Within r2SCAN, tetragonal yttrium dicarbide (I4/mmm, tetragonal) (remark: without LO-TO splitting) is found to have a highest optical phonon frequency at Γ of 1680 cm⁻¹. Mn3Si2Al (Cmmm) (on the lattice of Mn3Ga2Al) was studied in PBEsol (remark: without LO-TO splitting), where its highest optical phonon frequency at Γ equals 339 cm⁻¹. F3MoNa3O3 (R3, rhombohedral) (-4.5% biaxial strain parallel to (0001)) was studied in PBEsol (remark: without LO-TO splitting), where its highest optical phonon frequency at Γ equals 919 cm⁻¹. Within r2SCAN, MnNb2Ti3 (R-3m, rhombohedral) (remark: without LO-TO splitting) is found to have a highest optical phonon frequency at Γ of 344 cm⁻¹. AgClSeSr (P4/nmm, tetragonal) was studied in PET-OMAD-S (machine-learned potential) (remark: without LO-TO splitting), where its highest optical phonon frequency at Γ equals 253 cm⁻¹. Within PBEsol, AsBi3In4 (R3m, rhombohedral) (constrained to the Ga4AsBi3 lattice) (remark: without LO-TO splitting) is found to have a highest optical phonon frequency at Γ of 239 cm⁻¹. Cd4SeTe4Zn (Imm2, orthorhombic) was studied in PET-OMat-S (machine-learned potential) (remark: without LO-TO splitting), where its highest optical phonon frequency at Γ equals 175 cm⁻¹. Within r2SCAN, CdI2Mg (P63/mmc, hexagonal) (remark: without LO-TO splitting) is found to have a highest optical phonon frequency at Γ of 293 cm⁻¹. Within r2SCAN+D3(BJ), CdI2-type SiS2 (P-3m1) (+1% uniaxial strain along [11-20]) (remark: without LO-TO splitting) is found to have a highest optical phonon frequency at Γ of 574 cm⁻¹. As measured, unstrained SiS2 (bulk chain structure of edge-sharing tetrahedra, Ibam) has a highest zone-centre phonon of 630 cm⁻¹ (Raman). Within MACE-MPA-0 (machine-learned potential), GeO5Sc2 (Cmc21, orthorhombic) (constrained to the Sc2SiO5 lattice) (remark: without LO-TO splitting) is found to have a highest optical phonon frequency at Γ of 841 cm⁻¹. CaO4Sr (C2, monoclinic) (-3% biaxial strain parallel to (001)) was studied in PBEsol (remark: without LO-TO splitting), where its highest optical phonon frequency at Γ equals 911 cm⁻¹. AlCdIr2 (P4/mmm, tetragonal) was studied in vdW-DF3-opt2 (remark: without LO-TO splitting), where its highest optical phonon frequency at Γ equals 339 cm⁻¹.